SrCaTi2O6 (space group P4/mmm) by GGA-PBE → average volume per atom 12.0 Å³ per atom
ordered K0.5Na0.5HS (space group Pm, No. 6), (001) plane strained biaxially by -1.5% by r²SCAN → average volume per atom 20.0 Å³ per atom
Cs2AgYBr6 (space group Fm-3m, No. 225) by GGA-PBE → average volume per atom 35.7 Å³ per atom
GeTe (germanium monotelluride) (space group F-43m, No. 216) by GGA-PBEsol → average volume per atom 36.2 Å³ per atom [experimental value: GeTe (Fm-3m): volume = 27.16 Å³/atom (diffraction)]
CoNiO2 (space group P2/m, No. 10) by LDA → average volume per atom 8.5 Å³ per atom
α-cristobalite silicon dioxide by PET-OMAD-S (machine-learned potential) → average volume per atom 14.9 Å³ per atom [experimental value: volume = 14.27 Å³/atom (diffraction)]
ZrMoCN (space group R3m, No. 160) by PET-OMat-S (machine-learned potential) → average volume per atom 11.3 Å³ per atom
Ga2NP (space group R3m) by MACE-MPA-0 (machine-learned potential) → average volume per atom 16.2 Å³ per atom
ordered MgGe0.5Si0.5N2 (space group Pc, No. 7), under an applied pressure of 10 GPa by GGA-PBEsol → average volume per atom 10.6 Å³ per atom
TiSiO4 (space group C2) by GGA-PBEsol → average volume per atom 18.1 Å³ per atom
ordered Hf0.4Zr0.2Ti0.4N (space group Imm2, No. 44), (001) plane strained biaxially by +3% by PET-OMAD-S (machine-learned potential) → average volume per atom 11.1 Å³ per atom
WRuCuAl (space group Pmmm, No. 47) by MACE-MPA-0 (machine-learned potential) → average volume per atom 14.3 Å³ per atom
ordered In0.4Ga0.6As (space group I-4m2, No. 119), uniaxial [110] strain of +1.5% by GGA-PBEsol → average volume per atom 24.9 Å³ per atom
CuPt-ordered InAlP2 (space group R3m), +2.25% uniaxial strain along [11-20] by GGA-PBE → average volume per atom 23.8 Å³ per atom
RuNiSi2 (space group P21, No. 4), uniaxial [001] strain of -3% by MACE-MPA-0 (machine-learned potential) → average volume per atom 12.1 Å³ per atom
chalcopyrite copper indium selenide (space group I-42d, No. 122), (110) plane strained biaxially by +1% by GGA-PBE → average volume per atom 25.8 Å³ per atom [experimental value: unstrained CuInSe2 (I-42d): volume = 24.24 Å³/atom (diffraction)]
HgPSe2 (space group R-3m, No. 166), under an applied pressure of 0.5 GPa by GGA-PBE → average volume per atom 22.2 Å³ per atom
ordered InSb0.5As0.5 (space group P-4m2, No. 115) by GGA-PBEsol → average volume per atom 31.4 Å³ per atom
Ce3ZrO8 (space group C2/m, No. 12), (100) plane strained biaxially by -0.75% by PET-OMat-S (machine-learned potential) → average volume per atom 12.9 Å³ per atom
ordered Ga0.6Al0.4As0.6Sb0.4 (space group I-4m2, No. 119), under an applied pressure of 3 GPa by GGA-PBE → average volume per atom 24.9 Å³ per atom
ordered FeAs0.5Sb0.5 (space group Amm2, No. 38), (001) plane strained biaxially by +1% by PET-OMat-S (machine-learned potential) → average volume per atom 16.0 Å³ per atom
AlGaMgO4 (space group R3m, No. 160) by PET-MAD-S 1.6 (machine-learned potential) → average volume per atom 10.3 Å³ per atom
rock-salt PbSe (space group Fm-3m), -3% uniaxial strain along [111] by GGA-PBE → average volume per atom 29.8 Å³ per atom [experimental value: unstrained PbSe (Fm-3m): volume = 28.71 Å³/atom (diffraction)]
MnFeNi6 (space group P4/mmm) by SevenNet-0 (machine-learned potential) → average volume per atom 11.2 Å³ per atom
TaRu (space group P4/mmm, No. 123), (110) plane strained biaxially by +2% by PET-OMAD-S (machine-learned potential) → average volume per atom 15.7 Å³ per atom [experimental value: unstrained TaRu (P4/mmm): volume = 15.37 Å³/atom (diffraction)]
CeCdCuO4 (space group I4mm, No. 107), uniaxial [110] strain of +1% by r²SCAN → average volume per atom 12.6 Å³ per atom
ZrPCl (space group P3m1, No. 156), (0001) plane strained biaxially by -2.4% by LDA → average volume per atom 21.2 Å³ per atom
SnGe2 (space group Pnnm) by vdW-DF → average volume per atom 27.0 Å³ per atom
MoGeSi (space group I4mm, No. 107), (110) plane strained biaxially by +1.2% by MACE-MPA-0 (machine-learned potential) → average volume per atom 14.8 Å³ per atom
ordered Cd0.5Zn0.5Se0.5S0.5 (space group Pmm2, No. 25), (001) plane strained biaxially by -1% by r²SCAN → average volume per atom 23.8 Å³ per atom
K2WAgBr6 (space group Fm-3m, No. 225), under an applied pressure of 1 GPa by GGA-PBEsol → average volume per atom 28.7 Å³ per atom
HfCo6Si2Ge4 (space group P-6m2, No. 187) by MACE-MPA-0 (machine-learned potential) → average volume per atom 12.9 Å³ per atom